Measurements on SiP (Cmc21) at ambient pressure find a highest zone-centre phonon of 554 cm⁻¹ (polarised Raman). SiP (R-3m, rhombohedral) (at p = 3 GPa) was studied in r2SCAN+D3(BJ) (remark: without LO-TO splitting), where its highest phonon wavenumber at q = 0 (without LO–TO splitting) equals 578 cm-1.

Within DFT (PBEsol), L12 TaRh3 (Pm-3m, cubic) (ε = +2.4% along [001], all other strain components zero) (remark: without LO-TO splitting) is found to have a highest phonon wavenumber at q = 0 (without LO–TO splitting) of 218 cm-1.

TaCo3Zn2 (P4/mmm) was studied in hybrid DFT (HSE06) (remark: doubtful: the cell isn't fully relaxed; without LO-TO splitting), where its highest phonon wavenumber at q = 0 (without LO–TO splitting) equals 269 cm-1.

Within DFT (PBEsol), Y3Sc2AlN6 (yttrium scandium aluminum nitride) (P4/mmm, tetragonal) (remark: without LO-TO splitting) is found to have a highest phonon wavenumber at q = 0 (without LO–TO splitting) of 733 cm-1.

Within DFT (r2SCAN), ordered Zr0.25Ti0.75S2 (R-3m, rhombohedral) (remark: without LO-TO splitting) is found to have a highest phonon wavenumber at q = 0 (without LO–TO splitting) of 373 cm-1.

Within hybrid DFT (HSE06), TaNb3Mo4 (Pmmm) (remark: without LO-TO splitting) is found to have a highest phonon wavenumber at q = 0 (without LO–TO splitting) of 259 cm-1.

intermetallic NiPd3Co4 (C222, orthorhombic) was studied in PET-OMat-S (machine-learned potential) (remark: without LO-TO splitting), where its highest phonon wavenumber at q = 0 (without LO–TO splitting) equals 249 cm-1.

NaZr2BiTe2 (sodium zirconium bismuth telluride) (R-3m, rhombohedral) (at p = 1.5 GPa) was studied in DFT (PBEsol) (remark: without LO-TO splitting), where its highest phonon wavenumber at q = 0 (without LO–TO splitting) equals 202 cm-1.